Simulation summary

Ni2GeO4 (Fd-3m) | PBE | density 5.869 g/cm³ | mean distance to the nearest neighbour 1.887 Å | lattice constant a 8.315 Å | mean distance from Ge to its 4 nearest neighbours 1.813 Å [measured: a = 8.224 Å (295 K, synchrotron powder XRD)]